compound & symmetry & case & experiment & functional & remark & result \\
\hline
Ti2VSi2 & P4/mbm & (100) surface, 6.4 Å film & - & PBEsol+DMFT & - & largest lasting moment of a d shell in the paramagnet 1.334 μB; largest instantaneous moment of a d shell 2.313 μB; mass enhancement of the quasiparticles 1.732 \\
ordered Ta1.5Nb0.5Mn & - & thin (110)-oriented layer, slab thickness ca. 9 Å, Miller indices {110} in the underlying cubic lattice, Co substitution at the outermost Mn positions & - & r²SCAN & - & work function 4.39 eV \\
HfS8SnV2 & Pm, No. 6 & - & - & BEEF-vdW & doubtful: it relaxed to a cell whose proportions differ from the given one's by over 8% & density of states within about 0.4 eV of the Fermi level 0.427 states/eV per atom; spin polarisation near the Fermi level 68.27 %; largest spin moment on one atom 1.117 μB \\
Sc3NiZn2 & P2/m & - & - & PBEsol & - & density of states within about 0.4 eV of the Fermi level 0.748 states/eV per atom; shear modulus (Hill average) 43.37 GPa; Young's modulus (Hill average) 112.7 GPa; Poisson's ratio (Hill average) 0.299; longitudinal speed of sound in a polycrystal 5.350 km/s; transverse speed of sound in a polycrystal 2.865 km/s \\
Hf4MoPd3 & P4/mmm, No. 123 & - & - & HSE12s & - & density of states within about 0.2 eV of the Fermi level 0.705 states/eV per atom \\
Al6InN8Y & Pm, No. 6 & V_N^0 defect (site 7 of 8), relative to the pure elements, supercell of 32 atoms & - & SevenNet-0+D3(BJ) (machine-learned potential) & - & formation energy 5.14 eV \\
Ni3InSnSe2 & R-3m & - & - & r²SCAN & - & density of states within about 0.4 eV of the Fermi level 0.486 states/eV per atom \\
ordered Ca2Zn0.25Cd0.75Si & Pm-3m, No. 221 & - & - & MS-PBEl & doubtful: it includes the strain energy of another functional's geometry & formation energy -0.30 eV per atom \\
wolframite-type gallium orthotantalate & - & Ni_Ta defect, sublattice concentration 1/4 & undoped GaTaO4 (P2/c): band gap = 4.61 eV (powder, diffuse reflectance) & HSE06 & - & calculated widest gap near the Fermi level 2.235 eV; calculated gap between filled and empty levels 0.328 eV; net spin moment of the cell 1 μB; largest spin moment on one atom 0.402 μB \\
CaGaGeRh2 & I4mm, No. 107 & - & - & r²SCAN+SOC & - & density of states within about 0.4 eV of the Fermi level 0.388 states/eV per atom \\
Ga2InP3 & Pmn2_1, No. 31 & C_P defect (next to 1 Ga and 3 In), sublattice concentration 1/12 & - & PET-MAD-S 1.6 (machine-learned potential) & - & substitution energy 2.60 eV \\
In6GaBi & P4/mmm & Sn substituting for In (next to 4 Ga and 8 In), 1 in 24 & - & LDA & - & density of states within about 0.4 eV of the Fermi level 0.458 states/eV per atom \\
W5Mo4 & I4/mmm & (100) surface, 14.1 Å film & - & HSE06 & doubtful: it includes the strain energy of another functional's geometry & surface energy 4.37 J/m² \\
Br5ClCs2Ir & I4mm, No. 107 & (100) facet, thickness t = 3.7 Å & - & HSE06 & - & net magnetic moment 0.11 μB per atom \\
ZrTiTe4 & C2/m & sheet, 2 layers & - & rev-vdW-DF2 & - & work function 5.07 eV \\
CoScZr2 & - & thin (100)-oriented layer, ~9 Å thick, indexed on the ordered crystal's axes, outermost Co replaced by Fe & - & r²SCAN & - & net magnetic moment 0.25 μB per atom \\
CGaZr2 & R3m, No. 160 & (11-20) facet, thickness t = 6.6 Å & - & HISS & - & work function 2.69 eV \\
Ta5NbW6 & Immm & (001) surface, 20.4 Å film & - & r²SCAN & - & work function 4.85 eV \\
Au2Pt3 & P-3m1, No. 164 & - & - & BLYP & - & density of states within about 0.4 eV of the Fermi level 0.946 states/eV per atom \\
Mg12S10TeSe & C2 & - & - & PBEsol & - & formation energy -1.34 eV per atom \\
Ir6RhTi & Fm-3m, No. 225 & Co_Rh defect, sublattice concentration 1/4 & - & r²SCAN & - & density of states within about 0.4 eV of the Fermi level 0.810 states/eV per atom; spin polarisation near the Fermi level 0.09 %; largest spin moment on one atom 1.978 μB \\
B3Ru2 & P6_3/mmc, No. 194 & Ta_Ru defect, sublattice concentration 1/16 & - & SG4 & - & density of states within about 0.4 eV of the Fermi level 0.236 states/eV per atom \\
Mg2GaAl3O8 & R3m & neutral Mg-on-Al antisite, 56-atom cell & - & TASK & - & calculated widest gap near the Fermi level 5.525 eV; calculated gap between filled and empty levels 0.000 eV \\
ordered Ga1.5Al0.5Se0.5Te2.5 & Cm, No. 8 & Sb_Se defect, sublattice concentration 1/5 & - & HSE06 & - & calculated widest gap near the Fermi level 1.044 eV; calculated gap between filled and empty levels 1.044 eV; net spin moment of the cell 1 μB; largest spin moment on one atom 0.521 μB \\